Relaxed structures from a DFT study of Ru on Sc's site in Sc2O3 (Ia-3)

They can include metastable forms and reference structures, such as a clean host or a free molecule. Learned potentials proposed many of the starting structures, and made any amorphous part.

A periodic cell (O48RuSc31, charge +4, net moment 1 μB), relaxed in HSE06 with forces of up to 0.14 eV/Å left:
80
Lattice="0 0 -9.8336 0 9.8336 0 9.8336 0 0" pbc="T T T"
Sc 7.3 2.145 -9.812
Sc 2.497 2.862 -9.771
O 8.537 8.661 -9.112
O 3.535 1.304 -8.906
O 6.316 3.631 -8.899
O 1.369 6.301 -8.89
O 9.068 1.28 -8.64
O 5.848 6.322 -8.563
O 1.148 9.16 -8.564
O 0.934 3.575 -8.531
O 8.53 5.929 -8.455
O 3.883 8.458 -8.544
O 6.248 0.954 -8.447
O 3.625 3.99 -8.435
Sc 4.931 2.494 -7.709
Sc 9.814 7.299 -7.69
Sc 2.119 4.946 -7.353
Sc 7.019 4.944 -7.36
Sc 7.69 0.014 -7.311
Sc 2.858 0.073 -7.324
Sc 0.056 2.51 -6.993
Sc 4.888 7.366 -7.032
O 1.296 0.932 -6.296
O 8.552 3.984 -6.321
O 3.613 5.874 -6.295
O 8.881 8.459 -6.276
O 6.2 8.899 -6.321
O 3.979 1.406 -6.21
O 5.862 3.544 -6.219
O 0.926 6.321 -6.212
O 8.45 1.302 -5.923
O 1.395 3.629 -5.853
O 6.288 6.22 -5.87
O 3.512 8.563 -5.857
Sc 4.913 0.003 -4.92
Sc 9.828 0.004 -4.92
Sc 2.481 2.131 -4.895
Sc 7.359 2.81 -4.941
Sc 4.912 4.92 -4.919
Sc 9.829 4.92 -4.92
Sc 2.466 7.031 -4.897
Sc 7.344 7.71 -4.946
O 6.313 1.277 -3.983
O 3.536 3.62 -3.969
O 8.43 6.212 -3.986
O 1.374 8.54 -3.916
O 0.945 1.38 -3.562
O 8.899 3.519 -3.627
O 3.964 6.296 -3.621
O 5.846 8.434 -3.63
O 3.625 0.941 -3.519
O 6.213 3.967 -3.544
O 1.273 5.856 -3.519
O 8.53 8.907 -3.543
Sc 4.937 2.475 -2.808
Sc 9.77 7.329 -2.846
Sc 2.807 4.897 -2.479
Sc 7.706 4.894 -2.486
Sc 2.137 9.825 -2.529
Sc 6.968 9.767 -2.515
Sc 0.01 2.542 -2.149
Sc 4.894 7.346 -2.131
O 1.295 3.911 -1.385
O 6.201 5.85 -1.403
O 3.577 8.886 -1.391
O 8.677 0.68 -1.274
O 5.942 1.382 -1.296
O 3.976 3.518 -1.277
O 8.89 6.265 -1.308
O 0.755 8.562 -1.198
O 8.456 3.54 -0.95
O 3.51 6.21 -0.94
O 6.288 8.536 -0.934
O 1.29 1.179 -0.727
Sc 7.327 6.98 -0.069
Sc 4.913 0.004 -0.003
Ru 9.83 0.004 -0.002
Sc 4.912 4.919 -0.004
Sc 9.83 4.92 -0.003
Sc 2.526 7.694 -0.028

A periodic cell (O48RuSc31, charge +2, net moment 3 μB), relaxed in HSE06:
80
Lattice="0 0 -9.8336 0 9.8336 0 9.8336 0 0" pbc="T T T"
Sc 2.479 2.83 -9.789
O 8.537 8.61 -9.029
O 3.551 1.302 -8.898
O 6.319 3.622 -8.899
O 1.384 6.249 -8.891
O 9.024 1.296 -8.613
O 5.857 6.316 -8.557
O 6.248 0.945 -8.45
O 0.937 3.552 -8.533
O 8.539 5.907 -8.454
O 3.925 8.45 -8.543
O 1.222 9.026 -8.54
O 3.624 3.98 -8.442
Sc 4.933 2.473 -7.721
Sc 0.002 7.348 -7.731
Sc 2.829 0.047 -7.356
Sc 2.115 4.934 -7.362
Sc 7.025 4.931 -7.372
Sc 7.728 9.829 -7.351
Sc 0.046 2.479 -7.006
Sc 4.902 7.37 -7.029
O 1.302 0.937 -6.284
O 8.553 3.974 -6.32
O 3.62 5.866 -6.299
O 8.887 8.447 -6.251
O 6.21 8.897 -6.322
O 3.979 1.393 -6.211
O 5.865 3.536 -6.215
O 0.935 6.319 -6.214
O 8.449 1.293 -5.91
O 1.392 3.625 -5.856
O 6.295 6.212 -5.868
O 3.515 8.554 -5.861
Sc 4.915 -0.001 -4.919
Sc 9.832 0 -4.92
Sc 2.472 2.115 -4.902
Sc 7.369 2.808 -4.933
Sc 4.915 4.916 -4.919
Sc 9.832 4.917 -4.919
Sc 2.462 7.026 -4.905
Sc 7.359 7.717 -4.937
O 6.315 1.279 -3.978
O 3.535 3.621 -3.97
O 8.439 6.208 -3.982
O 1.381 8.54 -3.928
O 0.944 1.385 -3.587
O 8.897 3.514 -3.625
O 3.967 6.297 -3.624
O 5.852 8.44 -3.628
O 8.53 8.895 -3.555
O 3.621 0.936 -3.517
O 6.211 3.967 -3.539
O 1.278 5.858 -3.519
Sc 4.929 2.463 -2.81
Sc 9.786 7.353 -2.832
Sc 2.104 0.003 -2.487
Sc 2.807 4.903 -2.466
Sc 7.716 4.898 -2.476
Sc 7.002 9.786 -2.483
Sc 9.829 2.484 -2.108
Sc 4.898 7.36 -2.118
O 1.293 3.925 -1.386
O 6.207 5.853 -1.396
O 3.584 8.889 -1.388
O 8.609 0.807 -1.298
O 5.906 1.383 -1.296
O 3.974 3.516 -1.282
O 8.894 6.281 -1.305
O 0.806 8.537 -1.226
O 8.447 3.584 -0.947
O 3.513 6.211 -0.938
O 6.28 8.531 -0.941
O 1.295 1.223 -0.809
Ru -0.001 0 -0.003
Sc 4.916 0 -0.002
Sc 7.347 2.105 0.001
Sc 0 4.917 -0.003
Sc 4.915 4.916 -0.003
Sc 7.352 7.004 -0.049
Sc 2.484 7.728 -0.006

A periodic cell (O48RuSc31, charge +1, net moment 2 μB), relaxed in HSE06:
80
Lattice="0 0 -9.8336 0 9.8336 0 9.8336 0 0" pbc="T T T"
Sc 7.363 2.102 -9.828
Sc 2.461 2.814 -9.809
O 8.508 8.589 -8.964
O 3.539 1.296 -8.9
O 6.312 3.624 -8.896
O 1.386 6.229 -8.895
O 8.96 1.323 -8.591
O 5.857 6.316 -8.551
O 0.935 3.539 -8.541
O 8.54 5.89 -8.451
O 3.941 8.448 -8.543
O 1.242 8.961 -8.513
O 6.227 0.94 -8.449
O 3.623 3.975 -8.446
Sc 4.925 2.465 -7.724
Sc 0.004 7.363 -7.735
Sc 2.813 0.028 -7.372
Sc 2.108 4.925 -7.371
Sc 7.024 4.927 -7.376
Sc 7.731 9.827 -7.366
Sc 0.025 2.465 -7.023
Sc 4.905 7.372 -7.025
O 1.294 0.937 -6.296
O 8.548 3.974 -6.318
O 3.62 5.86 -6.303
O 6.207 8.893 -6.317
O 3.974 1.39 -6.212
O 5.86 3.533 -6.214
O 0.939 6.314 -6.212
O 8.891 8.447 -6.231
O 8.449 1.291 -5.893
O 1.389 3.623 -5.859
O 6.3 6.211 -5.864
O 3.516 8.55 -5.862
Sc -0.001 -0.001 -4.918
Sc 4.916 0 -4.919
Sc 2.464 2.11 -4.909
Sc 7.371 2.809 -4.931
Sc 4.916 4.917 -4.92
Sc 9.832 4.917 -4.919
Sc 2.46 7.024 -4.909
Sc 7.367 7.723 -4.929
O 6.316 1.283 -3.977
O 3.533 3.622 -3.974
O 8.441 6.21 -3.979
O 1.384 8.541 -3.945
O 0.939 1.388 -3.607
O 8.892 3.518 -3.627
O 3.971 6.3 -3.624
O 5.856 8.443 -3.626
O 3.624 0.94 -3.522
O 6.211 3.972 -3.535
O 1.283 5.859 -3.52
O 8.536 8.898 -3.541
Sc 4.928 2.46 -2.812
Sc 9.805 7.369 -2.818
Sc 2.1 0.007 -2.474
Sc 2.807 4.905 -2.464
Sc 7.724 4.908 -2.468
Sc 7.017 9.806 -2.465
Sc 9.826 2.471 -2.103
Sc 4.908 7.368 -2.113
O 1.291 3.943 -1.387
O 6.209 5.857 -1.394
O 3.603 8.892 -1.391
O 8.589 0.871 -1.325
O 5.89 1.385 -1.293
O 3.973 3.517 -1.286
O 8.897 6.294 -1.298
O 0.872 8.509 -1.248
O 1.322 1.243 -0.874
O 8.444 3.604 -0.944
O 3.519 6.208 -0.944
O 6.293 8.537 -0.938
Sc 4.917 4.917 -0.002
Sc 9.831 4.916 -0.002
Sc 7.369 7.017 -0.03
Sc 2.47 7.732 -0.01
Sc 4.915 9.832 -0.003
Ru 9.832 9.832 -0.002

A periodic cell (O48RuSc31, net moment 1 μB), relaxed in HSE06 with forces of up to 0.10 eV/Å left:
80
Lattice="0 0 -9.8336 0 9.8336 0 9.8336 0 0" pbc="T T T"
Sc 7.378 2.094 -9.82
Sc 2.448 2.812 -9.82
O 3.525 1.298 -8.899
O 6.303 3.631 -8.895
O 1.385 6.219 -8.898
O 8.467 8.577 -8.931
O 8.878 1.401 -8.537
O 0.934 3.538 -8.541
O 8.539 5.878 -8.451
O 5.854 6.316 -8.549
O 3.962 8.451 -8.545
O 1.269 8.928 -8.485
O 6.202 0.938 -8.442
O 3.62 3.982 -8.443
Sc 0.005 7.388 -7.751
Sc 4.915 2.462 -7.734
Sc 2.805 0.013 -7.383
Sc 7.742 0.009 -7.386
Sc 2.097 4.924 -7.375
Sc 7.019 4.927 -7.38
Sc 0.003 2.455 -7.028
Sc 4.908 7.386 -7.028
O 1.289 0.938 -6.303
O 8.539 3.981 -6.313
O 3.62 5.862 -6.308
O 6.207 8.899 -6.311
O 3.971 1.393 -6.213
O 5.853 3.534 -6.213
O 0.932 6.316 -6.216
O 8.892 8.447 -6.227
O 8.444 1.295 -5.857
O 1.39 3.629 -5.855
O 6.298 6.213 -5.861
O 3.516 8.546 -5.861
Sc 4.91 0.002 -4.919
Sc 9.829 0.001 -4.92
Sc 2.455 2.102 -4.912
Sc 7.373 2.814 -4.921
Sc 4.909 4.918 -4.917
Sc 9.83 4.919 -4.92
Sc 2.45 7.022 -4.915
Sc 7.372 7.735 -4.927
O 6.308 1.289 -3.977
O 3.522 3.624 -3.977
O 8.436 6.208 -3.982
O 1.38 8.543 -3.981
O 0.933 1.388 -3.612
O 8.893 3.521 -3.623
O 3.973 6.309 -3.627
O 5.854 8.444 -3.627
O 3.617 0.938 -3.524
O 6.205 3.977 -3.531
O 1.285 5.855 -3.524
O 8.536 8.898 -3.536
Sc 4.915 2.454 -2.815
Sc 9.823 7.383 -2.809
Sc 2.811 4.915 -2.458
Sc 7.727 4.912 -2.464
Sc 2.082 9.825 -2.45
Sc 7.022 9.822 -2.455
Sc 9.823 2.451 -2.087
Sc 4.91 7.376 -2.104
O 8.554 0.914 -1.353
O 1.288 3.961 -1.392
O 6.207 5.857 -1.393
O 3.624 8.9 -1.394
O 5.863 1.387 -1.296
O 3.97 3.519 -1.29
O 8.89 6.298 -1.296
O 0.943 8.438 -1.299
O 1.36 1.263 -0.909
O 8.44 3.618 -0.939
O 3.519 6.212 -0.942
O 6.299 8.542 -0.94
Sc 4.913 0.003 -0.001
Ru 9.831 0.005 -0.003
Sc 4.91 4.92 -0.005
Sc 9.832 4.918 -0.003
Sc 7.376 7.029 -0.017
Sc 2.444 7.747 -0.016

A periodic cell (O48RuSc31, charge -2, net moment 1 μB), relaxed in HSE06:
80
Lattice="0 0 -9.8336 0 9.8336 0 9.8336 0 0" pbc="T T T"
Ru 9.82 0.013 -9.818
O 3.518 1.296 -8.888
O 6.271 3.633 -8.903
O 1.383 6.189 -8.901
O 8.342 8.523 -8.809
O 6.152 0.925 -8.453
O 0.944 3.537 -8.536
O 8.533 5.839 -8.458
O 5.856 6.305 -8.543
O 4.009 8.456 -8.537
O 8.637 1.679 -8.373
O 3.617 3.979 -8.444
O 1.343 8.814 -8.386
Sc 9.817 7.428 -7.762
Sc 4.907 2.454 -7.737
Sc 7.744 0.059 -7.414
Sc 2.092 4.924 -7.385
Sc 7.019 4.905 -7.39
Sc 2.789 9.832 -7.399
Sc 9.819 2.468 -7.013
Sc 4.93 7.395 -7.027
O 1.291 0.949 -6.306
O 8.529 4.004 -6.276
O 3.627 5.859 -6.315
O 6.214 8.91 -6.301
O 3.972 1.398 -6.204
O 5.853 3.528 -6.21
O 0.929 6.308 -6.224
O 8.897 8.461 -6.203
O 6.305 6.212 -5.863
O 3.538 8.54 -5.863
O 8.459 1.302 -5.778
O 1.398 3.64 -5.846
Sc 4.914 0.002 -4.921
Sc 9.831 0.002 -4.919
Sc 2.445 2.093 -4.909
Sc 7.384 2.817 -4.9
Sc 4.914 4.919 -4.921
Sc 9.83 4.919 -4.919
Sc 2.445 7.021 -4.939
Sc 7.383 7.745 -4.93
O 1.374 8.535 -4.054
O 6.289 1.297 -3.976
O 3.524 3.626 -3.977
O 8.43 6.198 -3.992
O 0.932 1.378 -3.634
O 8.898 3.531 -3.613
O 1.298 5.837 -3.558
O 3.974 6.306 -3.63
O 5.854 8.44 -3.636
O 3.613 0.928 -3.539
O 6.2 3.979 -3.525
O 8.537 8.888 -3.53
Sc 4.897 2.442 -2.813
Sc 0.01 7.372 -2.823
Sc 7.734 4.916 -2.454
Sc 7.034 0.004 -2.441
Sc 2.805 4.927 -2.449
Sc 2.083 9.784 -2.43
Sc 0.007 2.41 -2.076
Sc 4.919 7.383 -2.104
O 8.48 1.024 -1.45
O 1.169 8.186 -1.454
O 1.29 3.995 -1.379
O 6.205 5.857 -1.396
O 3.669 8.906 -1.391
O 5.812 1.378 -1.304
O 3.968 3.532 -1.296
O 8.882 6.303 -1.302
O 1.475 1.309 -1.024
O 6.308 8.539 -0.951
O 8.442 3.65 -0.94
O 3.549 6.202 -0.94
Sc 4.912 0 -0.004
Sc 7.382 2.113 -0.009
Sc 2.429 2.788 -0.002
Sc 4.911 4.918 -0.002
Sc 9.828 4.919 -0.001
Sc 7.392 7.045 -0.002
Sc 2.441 7.726 -0.001

A periodic cell (O48RuSc31, charge -3, net moment 2 μB), relaxed in HSE06:
80
Lattice="0 0 -9.8336 0 9.8336 0 9.8336 0 0" pbc="T T T"
Ru 0.315 0.711 -9.761
Sc 4.905 4.875 -9.818
Sc 9.825 4.912 -9.812
Sc 7.387 7.018 -9.789
Sc 2.428 7.731 -9.816
Sc 4.926 9.816 -9.829
Sc 2.35 2.735 -9.746
O 3.571 1.268 -8.863
O 6.293 3.595 -8.885
O 1.386 6.195 -8.896
O 8.292 8.44 -8.719
O 5.849 6.261 -8.515
O 4.033 8.429 -8.531
O 6.186 0.899 -8.446
O 8.703 1.538 -8.41
O 0.9 3.636 -8.448
O 3.616 3.949 -8.409
O 8.531 5.802 -8.429
O 1.38 8.747 -8.307
Sc 4.929 2.423 -7.735
Sc 9.815 7.407 -7.741
Sc 2.092 4.926 -7.369
Sc 7.029 4.869 -7.37
Sc 2.799 9.811 -7.401
Sc 7.726 9.814 -7.387
Sc 0.04 2.405 -7.036
Sc 4.934 7.361 -7.011
O 1.314 0.912 -6.278
O 8.543 3.96 -6.268
O 3.646 5.834 -6.288
O 6.219 8.865 -6.287
O 3.993 1.372 -6.202
O 5.868 3.497 -6.186
O 0.939 6.275 -6.198
O 8.902 8.42 -6.162
O 8.466 1.268 -5.792
O 1.415 3.605 -5.823
O 6.318 6.177 -5.837
O 3.554 8.507 -5.841
Sc 2.459 2.064 -4.909
Sc 7.416 2.786 -4.879
Sc 0.009 4.878 -4.898
Sc 4.929 4.883 -4.898
Sc 2.46 6.979 -4.923
Sc 7.398 7.704 -4.899
Sc 0.001 9.81 -4.903
Sc 4.934 9.812 -4.928
O 1.38 8.484 -4.056
O 6.299 1.272 -3.979
O 3.533 3.594 -3.959
O 8.453 6.178 -3.971
O 0.941 1.337 -3.671
O 3.654 0.889 -3.575
O 8.916 3.521 -3.6
O 3.991 6.273 -3.607
O 5.863 8.407 -3.63
O 6.215 3.951 -3.507
O 1.311 5.815 -3.525
O 8.548 8.853 -3.505
Sc 4.892 2.422 -2.79
Sc 0.032 7.362 -2.786
Sc 2.166 9.725 -2.496
Sc 2.824 4.891 -2.403
Sc 7.749 4.892 -2.431
Sc 7.032 9.827 -2.448
Sc 0.096 2.378 -2.053
Sc 4.943 7.344 -2.082
O 8.437 1.083 -1.56
O 6.21 5.825 -1.371
O 1.115 8.294 -1.393
O 3.697 8.849 -1.394
O 1.843 1.375 -1.264
O 5.806 1.352 -1.292
O 4.012 3.538 -1.29
O 1.302 4.017 -1.325
O 8.886 6.316 -1.278
O 8.427 3.673 -0.917
O 3.549 6.187 -0.913
O 6.334 8.517 -0.943
Sc 7.431 2.084 -0.043

A periodic cell (O48RuSc31, charge -4, net moment 1 μB), relaxed in HSE06:
80
Lattice="0 0 -9.8336 0 9.8336 0 9.8336 0 0" pbc="T T T"
Sc 0.012 4.905 -9.831
Sc 4.973 4.949 -9.832
Sc 2.497 7.689 -9.73
O 3.518 1.315 -8.851
O 6.306 3.635 -8.895
O 1.418 6.138 -8.864
O 8.361 8.498 -8.741
O 0.978 3.51 -8.527
O 8.555 5.838 -8.474
O 5.857 6.306 -8.528
O 4.07 8.48 -8.498
O 6.169 0.946 -8.444
O 8.714 1.598 -8.444
O 3.665 4.003 -8.421
O 1.447 8.697 -8.241
Sc 4.922 2.458 -7.722
Sc 0.008 7.421 -7.739
Sc 7.763 0.048 -7.429
Sc 2.108 4.907 -7.359
Sc 7.038 4.938 -7.41
Sc 2.815 9.815 -7.363
Sc 9.81 2.472 -7.033
Sc 4.944 7.388 -7.013
O 1.303 0.973 -6.337
O 8.538 4.017 -6.284
O 3.626 5.859 -6.29
O 6.215 8.91 -6.303
O 4.002 1.4 -6.189
O 5.862 3.539 -6.205
O 0.932 6.294 -6.199
O 8.924 8.464 -6.227
O 6.302 6.198 -5.868
O 8.46 1.328 -5.823
O 1.396 3.642 -5.84
O 3.549 8.536 -5.821
Sc 7.384 7.758 -4.972
Sc 0 0.021 -4.933
Sc 4.921 0.006 -4.882
Sc 2.458 2.099 -4.909
Sc 7.386 2.817 -4.893
Sc 0.007 4.947 -4.884
Sc 4.923 4.92 -4.906
Sc 2.417 7.021 -4.902
O 6.274 1.317 -4.002
O 3.536 3.627 -3.975
O 8.414 6.234 -3.98
O 1.34 8.534 -4.026
O 8.421 8.987 -3.764
O 0.941 1.443 -3.702
O 8.908 3.551 -3.614
O 1.329 5.811 -3.564
O 3.979 6.306 -3.614
O 5.829 8.415 -3.619
O 3.613 0.926 -3.539
O 6.209 3.978 -3.523
Sc 4.903 2.414 -2.809
Sc 9.699 7.533 -2.746
Sc 2.817 4.945 -2.446
Sc 7.762 4.904 -2.441
Sc 7.071 9.727 -2.4
Sc 2.005 9.763 -2.372
Sc 0.084 2.41 -2.093
Sc 4.9 7.394 -2.073
O 8.39 1.19 -1.599
O 1.323 4.043 -1.367
O 6.239 5.875 -1.409
O 3.634 8.896 -1.353
O 5.791 1.374 -1.284
O 4.023 3.566 -1.294
O 8.932 6.19 -1.32
O 1.19 8.067 -1.297
O 1.636 1.444 -1.098
Ru 9.469 9.407 -1.029
O 8.467 3.645 -0.908
O 3.58 6.198 -0.91
O 6.2 8.528 -0.894
Sc 7.524 7.151 -0.114
Sc 4.886 0.022 -0.005
Sc 7.395 2.121 -0.002
Sc 2.486 2.835 -0.013

A periodic cell (O48RuSc31, charge +5), relaxed in DD-RSH-CAM with forces of up to 0.18 eV/Å left:
80
Lattice="0 0 -9.8336 0 9.8336 0 9.8336 0 0" pbc="T T T"
Sc 4.924 0.018 -9.807
Ru 0.05 0.05 -9.783
Sc 7.249 2.239 -9.782
Sc 2.52 2.843 -9.759
Sc 0.027 4.924 -9.816
Sc 4.9 4.918 -9.823
Sc 2.586 7.648 -9.777
O 8.37 8.716 -9.127
O 3.562 1.307 -8.883
O 6.304 3.668 -8.871
O 1.401 6.261 -8.838
O 9.051 1.297 -8.72
O 0.951 3.562 -8.527
O 5.843 6.313 -8.548
O 3.916 8.476 -8.514
O 1.113 9.052 -8.537
O 6.26 0.995 -8.432
O 3.624 3.978 -8.431
O 8.544 5.989 -8.445
Sc 4.924 2.502 -7.677
Sc 0.051 7.249 -7.595
Sc 2.842 0.075 -7.314
Sc 2.157 4.924 -7.332
Sc 7.028 4.966 -7.334
Sc 7.647 0.056 -7.248
Sc 0.075 2.52 -6.991
Sc 4.895 7.369 -7.011
O 1.307 0.951 -6.271
O 8.567 3.991 -6.324
O 3.628 5.88 -6.269
O 8.874 8.481 -6.298
O 6.203 8.908 -6.294
O 3.978 1.403 -6.209
O 5.88 3.564 -6.206
O 0.963 6.304 -6.166
O 8.476 1.32 -5.918
O 1.403 3.625 -5.856
O 6.291 6.237 -5.862
O 3.509 8.567 -5.843
Sc 0.018 0.027 -4.909
Sc 4.917 0.011 -4.933
Sc 2.502 2.157 -4.91
Sc 7.369 2.822 -4.938
Sc 0.011 4.901 -4.916
Sc 4.927 4.928 -4.906
Sc 2.499 7.028 -4.868
Sc 7.342 7.712 -4.935
O 6.312 1.286 -3.99
O 3.564 3.628 -3.954
O 8.439 6.21 -3.996
O 1.388 8.545 -3.845
O 0.995 1.402 -3.573
O 8.908 3.54 -3.631
O 3.971 6.292 -3.596
O 5.838 8.44 -3.624
O 3.668 0.963 -3.53
O 6.237 3.971 -3.542
O 1.286 5.843 -3.521
O 8.535 8.924 -3.539
Sc 9.769 7.294 -2.898
Sc 4.965 2.5 -2.806
Sc 2.239 0.051 -2.585
Sc 2.822 4.895 -2.464
Sc 7.712 4.898 -2.491
Sc 6.935 9.769 -2.54
Sc 0.056 2.586 -2.186
Sc 4.898 7.342 -2.122
O 8.716 0.706 -1.463
O 1.319 3.916 -1.358
O 6.21 5.838 -1.394
O 3.535 8.875 -1.353
O 5.988 1.388 -1.289
O 3.991 3.509 -1.267
O 8.924 6.295 -1.298
O 0.706 8.371 -1.117
O 8.48 3.535 -0.959
O 3.54 6.203 -0.926
O 6.295 8.536 -0.91
O 1.296 1.114 -0.782
Sc 7.294 6.936 -0.065

A periodic cell (O48RuSc31, charge +4, net moment 1 μB), relaxed in DD-RSH-CAM:
80
Lattice="0 0 -9.8336 0 9.8336 0 9.8336 0 0" pbc="T T T"
Sc 7.263 2.208 -9.764
Sc 9.816 4.94 -9.824
Ru 0.063 9.786 -9.8
O 3.364 1.222 -8.993
O 8.575 8.608 -9.047
O 6.313 3.668 -8.85
O 1.377 6.266 -8.879
O 8.969 1.285 -8.703
O 5.852 6.325 -8.553
O 0.917 3.582 -8.542
O 8.532 5.923 -8.455
O 3.912 8.476 -8.528
O 1.216 9.056 -8.531
O 6.162 0.995 -8.43
O 3.618 3.877 -8.433
Sc 9.822 7.328 -7.705
Sc 4.993 2.562 -7.603
Sc 7.707 0.004 -7.346
Sc 2.114 4.932 -7.347
Sc 7.048 4.984 -7.343
Sc 2.79 9.809 -7.257
Sc 0.036 2.492 -7.019
Sc 4.902 7.365 -7.027
O 1.284 0.933 -6.265
O 3.947 1.381 -6.289
O 8.551 3.982 -6.316
O 3.62 5.861 -6.297
O 6.205 8.9 -6.328
O 5.885 3.57 -6.188
O 0.941 6.316 -6.214
O 8.874 8.467 -6.249
O 8.444 1.305 -5.942
O 1.375 3.621 -5.869
O 6.292 6.233 -5.861
O 3.512 8.544 -5.841
Sc 4.916 0.004 -4.937
Sc 9.824 0.014 -4.909
Sc 2.46 2.132 -4.907
Sc 7.388 2.814 -4.922
Sc 4.915 4.94 -4.895
Sc 9.831 4.933 -4.928
Sc 2.45 7.022 -4.892
Sc 7.356 7.719 -4.945
O 6.293 1.287 -3.997
O 3.544 3.622 -3.973
O 8.443 6.234 -3.976
O 1.367 8.544 -3.913
O 0.959 1.393 -3.572
O 8.901 3.542 -3.634
O 3.96 6.295 -3.616
O 5.838 8.441 -3.646
O 3.626 0.947 -3.549
O 6.217 3.965 -3.54
O 1.279 5.864 -3.526
O 8.53 8.937 -3.504
Sc 4.927 2.478 -2.814
Sc 9.788 7.344 -2.823
Sc 2.138 0.006 -2.504
Sc 2.814 4.917 -2.486
Sc 7.708 4.904 -2.484
Sc 6.928 9.773 -2.545
Sc 0.039 2.561 -2.166
Sc 4.897 7.341 -2.128
O 8.709 0.676 -1.446
O 1.284 3.965 -1.393
O 6.204 5.844 -1.381
O 3.608 8.896 -1.37
O 5.972 1.371 -1.285
O 3.964 3.528 -1.283
O 8.883 6.261 -1.304
O 0.844 8.535 -1.194
O 8.451 3.516 -0.964
O 6.284 8.517 -0.953
O 3.526 6.211 -0.936
O 1.309 1.222 -0.778
Sc 7.354 6.992 -0.055
Sc 2.406 2.916 -0.004
Sc 4.907 4.93 -0.001
Sc 2.515 7.704 -0.004
Sc 4.991 9.755 -0.019

A periodic cell (O48RuSc31, charge +3, net moment 2 μB), relaxed in DD-RSH-CAM:
80
Lattice="0 0 -9.8336 0 9.8336 0 9.8336 0 0" pbc="T T T"
Sc 4.917 0.01 -9.829
Ru 9.781 0.032 -9.769
Sc 2.485 2.822 -9.788
Sc 0.006 4.913 -9.83
Sc 2.551 7.68 -9.78
O 8.519 8.632 -8.998
O 3.554 1.301 -8.898
O 6.313 3.622 -8.902
O 1.381 6.254 -8.881
O 9.052 1.297 -8.614
O 5.855 6.313 -8.556
O 1.206 9.03 -8.554
O 6.262 0.955 -8.463
O 0.939 3.551 -8.537
O 3.619 3.974 -8.454
O 8.536 5.918 -8.467
O 3.933 8.457 -8.527
Sc 4.933 2.48 -7.72
Sc 9.829 7.338 -7.708
Sc 2.122 4.935 -7.365
Sc 7.023 4.934 -7.376
Sc 2.829 0.055 -7.349
Sc 7.705 9.83 -7.323
Sc 0.059 2.498 -6.991
Sc 4.905 7.361 -7.021
O 1.306 0.943 -6.281
O 8.555 3.974 -6.322
O 3.615 5.873 -6.292
O 6.211 8.894 -6.313
O 3.98 1.392 -6.22
O 5.871 3.543 -6.221
O 0.941 6.318 -6.211
O 8.887 8.46 -6.247
O 8.46 1.3 -5.921
O 1.396 3.629 -5.867
O 6.292 6.221 -5.873
O 3.516 8.558 -5.854
Sc 4.932 0.005 -4.936
Sc 9.828 0.016 -4.919
Sc 2.486 2.14 -4.929
Sc 7.37 2.808 -4.94
Sc 0.003 4.903 -4.933
Sc 4.919 4.918 -4.927
Sc 2.474 7.023 -4.902
Sc 7.35 7.722 -4.939
O 6.319 1.284 -3.979
O 3.551 3.621 -3.972
O 8.433 6.195 -3.995
O 1.384 8.549 -3.861
O 0.967 1.402 -3.597
O 8.894 3.514 -3.627
O 3.964 6.286 -3.617
O 5.846 8.449 -3.625
O 8.524 8.894 -3.567
O 3.646 0.958 -3.541
O 6.225 3.974 -3.546
O 1.28 5.845 -3.541
Sc 9.76 7.31 -2.912
Sc 4.952 2.485 -2.817
Sc 2.195 0.075 -2.563
Sc 2.806 4.891 -2.471
Sc 7.714 4.891 -2.483
Sc 6.994 9.784 -2.489
Sc 9.826 2.485 -2.12
Sc 4.896 7.352 -2.124
O 1.295 3.899 -1.38
O 6.229 5.861 -1.391
O 3.511 8.874 -1.367
O 8.595 0.798 -1.262
O 5.9 1.379 -1.304
O 3.973 3.515 -1.29
O 8.933 6.334 -1.301
O 0.668 8.403 -1.145
O 8.453 3.594 -0.956
O 3.536 6.202 -0.937
O 6.251 8.53 -0.945
O 1.275 1.144 -0.837
Sc 7.318 2.124 -0.019
Sc 4.921 4.908 -0.002
Sc 7.335 7.011 -0.042
